First-principles data

When Hf2FePd9 (P4/mmm) is calculated with r2SCAN, the maximum spin moment within an atomic sphere is 3.66 Bohr magnetons.
We ran r2SCAN on VMnPd3 (C2/c, no. 15) and found that its maximum spin moment within an atomic sphere is 3.99 Bohr magnetons.
We ran r2SCAN on In6ReO12 (R-3, no. 148) and found that its maximum spin moment within an atomic sphere is 0.43 Bohr magnetons.
We ran r2SCAN on TaFeSi2 (Immm, no. 71) and found that its maximum spin moment within an atomic sphere is 1.18 Bohr magnetons, its average spin splitting within 1 eV below the valence band maximum is 0.040 eV, its average spin splitting within 1 eV above the conduction band minimum is 0.056 eV and its energy change from the most favourable altermagnetic order to the most favourable competing order is -0.5 meV per magnetic atom.
We ran r2SCAN+U on BaCoIrO6 (P312) and found that its maximum spin moment within an atomic sphere is 0.09 Bohr magnetons.
When Y6Sc2Zn (P42/mnm, no. 136) is calculated with r2SCAN, the maximum spin moment within an atomic sphere is 0.52 Bohr magnetons, the average spin splitting within 1 eV below the valence band maximum is 0.022 eV, the average spin splitting within 1 eV above the conduction band minimum is 0.026 eV and the energy change from the most favourable altermagnetic order to the most favourable competing order is 15 meV per magnetic atom.
We ran r2SCAN on AuCu3-type NpPd3 and found that its maximum spin moment within an atomic sphere is 3.23 Bohr magnetons. In the lab, NpPd3 (Pm-3m) shows an ordered moment of 2 μB (AuCu3 type, for Np, neutron diffraction or Mössbauer).
When MgFe4B4 (P42/n, no. 86) is calculated with r2SCAN, the maximum spin moment within an atomic sphere is 1.61 Bohr magnetons and the energy change from the most favourable altermagnetic order to the most favourable competing order is -70 meV per magnetic atom.
When MnV4S8 (P63/mmc) is calculated with r2SCAN, the maximum spin moment within an atomic sphere is 4.11 Bohr magnetons and the energy change from the most favourable altermagnetic order to the most favourable competing order is -19 meV per magnetic atom.
We ran r2SCAN on Zn3MnS4 (P3m1, no. 156) and found that its maximum spin moment within an atomic sphere is 4.10 Bohr magnetons.
When Sr3Ir2O7 (P2/c, no. 13) is calculated with r2SCAN, the maximum spin moment within an atomic sphere is 0.35 Bohr magnetons. Measurements on Sr3Ir2O7 (tetragonal Ruddlesden-Popper n=2, Ccce) find an ordered moment of 0.52 μB (for Ir, neutron diffraction).
We ran r2SCAN+U on Fe2(HPO3)3 (P63/m, no. 176) and found that its maximum spin moment within an atomic sphere is 4.01 Bohr magnetons, its average spin splitting within 1 eV below the valence band maximum is 0.015 eV, its average spin splitting within 1 eV above the conduction band minimum is 0.005 eV and its energy change from the most favourable altermagnetic order to the most favourable competing order is 1.2 meV per magnetic atom.
We ran r2SCAN on CrRh2Au (P4/mmm, no. 123) and found that its maximum spin moment within an atomic sphere is 2.58 Bohr magnetons.
We ran r2SCAN+U+rVV10 on TiBrCl (Pmn21, no. 31) and found that its maximum spin moment within an atomic sphere is 1.56 Bohr magnetons and its energy change from the most favourable altermagnetic order to the most favourable competing order is -0.5 meV per magnetic atom.
When LaFeZnAl2 (P4/mmm, no. 123) is calculated with r2SCAN, the maximum spin moment within an atomic sphere is 1.78 Bohr magnetons.
We ran r2SCAN on Ti3PdPt2 (Cmmm) and found that its maximum spin moment within an atomic sphere is 0.62 Bohr magnetons.
When NpSnBr6 (C2/m, no. 12) is calculated with r2SCAN+rVV10, the maximum spin moment within an atomic sphere is 3.00 Bohr magnetons.
When Ti8AlSn2 (C2/m) is calculated with r2SCAN, the maximum spin moment within an atomic sphere is 0.73 Bohr magnetons.
When CsTlCo2Br8 (P-1) is calculated with r2SCAN+U+rVV10, the maximum spin moment within an atomic sphere is 2.78 Bohr magnetons.
When EuZn2Sn2 (P21/m, no. 11) is calculated with r2SCAN, the maximum spin moment within an atomic sphere is 6.92 Bohr magnetons.
We ran r2SCAN on Ti3CrPd12 (P4/mmm, no. 123) and found that its maximum spin moment within an atomic sphere is 3.53 Bohr magnetons.
We ran r2SCAN+U on NiSe2O5 (C2/c) and found that its maximum spin moment within an atomic sphere is 1.72 Bohr magnetons.
We ran r2SCAN+U on MgNi(TeO3)2 (C2/c, no. 15) and found that its maximum spin moment within an atomic sphere is 1.70 Bohr magnetons.
When MgMnSe2 (R-3m) is calculated with r2SCAN, the maximum spin moment within an atomic sphere is 4.45 Bohr magnetons.